First-principles data

| Compound | Symmetry | System | Method | Remark | Net moment [μB per atom] | measured |
|---|---|---|---|---|---|---|
| Fe₅Ge | No. 164 | - | BEEF-vdW | - | 1.88 | - |
| Cr2P2O7 | P21/c | - | r2SCAN | - | 0.73 | - |
| Pd₉Ni₂Au | No. 123 | P = 12 GPa | LDA | - | 0.24 | - |
| NiPd₃ | No. 65 | lattice parameters set to PtPd₃ values | PBEsol | - | 0.44 | - |
| Rb₂CuCrCl₆ | No. 164 | parallel spins | ωB97X | - | 0.30 | - |
| YFeC2 | P4/nmm | - | OFR2 | - | 0.22 | - |
| Fe | Fm-3m | +1.5% uniaxial strain along [111] | PBEsol+SOC | doubtful | 0.45 | unstrained Fe (cubic): saturation moment per atom = 2.22 μB (low temperature) |
| MnAlGe | Pmmn | spins parallel | LDA | - | 0.53 | MnAlGe (Cu2Sb type, P4/nmm): saturation moment per atom = 0.567 μB (spontaneous moment) |
| CoPt3 | Pm-3m | -1.5% uniaxial strain along [110] | BEEF-vdW | doubtful | 0.77 | unstrained Co0.25Pt0.75 (Pm-3m): saturation moment per atom = 0.7 μB |
| FePd₃Pt₅ | No. 44 | antiferromagnetic order between adjacent (001) planes | HSE06 | - | 0.00 | - |
| MnFe₅Pt₂ | No. 139 | lattice parameters set to MnFe₅Co₂ values | PBEsol | - | 1.75 | - |
| CrFe₅Pt | No. 160 | lattice parameters set to CrFe₅Ni values | r2SCAN | doubtful | 1.87 | - |
| Fe₃PtO | No. 221 | 120° spin structure | PBEsol | - | 0.00 | - |
| Nd₂FeIrO₆ | No. 123 | - | PBEsol | - | 1.01 | - |
| Nb₂Fe₃Co | No. 194 | P = 4 GPa | GAM | - | 1.47 | - |
| EuRu4Sb12 | Im-3 | - | PBEsol | - | 0.38 | saturation moment per atom = 0.365 μB (filled skutterudite, polycrystal, 2.1 K, saturated above 1 T) |
| Os2CoGe | F-43m | - | PBEsol+SOC | - | 0.42 | - |
| SnVS₄ | No. 164 | - | rVV10 | - | 0.17 | - |
| MnHgCl₂ | No. 12 | - | PBEsol | - | 0.00 | - |
| Co4N | Pm-3m | - | PBEsol+SOC | - | 1.25 | - |
| Mn₂Fe₃AlS₈ | No. 166 | - | PBEsol | - | 0.50 | - |
| TiCu₃ | No. 221 | - | mBEEF | - | 0.50 | - |
| CuMg3O4 | R-3m | - | PBEsol+SOC | - | 0.12 | - |
| Na₂CoNiO₄ | No. 12 | applied [100]–[010] shear of +3.6% | PBEsol | - | 0.12 | - |
| NbNi4 | R-3m | - | PBEsol | - | 0.35 | - |
| Fe₄Co₄N | No. 139 | - | PBEsol | - | 1.74 | - |
| TaRuNi4 | F-43m | - | r2SCAN | - | 0.29 | - |
| MnPt₇ | No. 65 | - | vdW-DF2 | - | 0.56 | - |
| FeIn₁₂ | No. 204 | - | r2SCAN | - | 0.21 | - |
| CrPtF₆ | No. 2 | - | HISS | - | 0.25 | - |
| MnAl (manganese aluminum) | No. 123 | uniaxial [110] strain of +3% | PBEsol | - | 1.12 | - |
| GdLa3O | P4/mmm | - | PBEsol | - | 0.00 | - |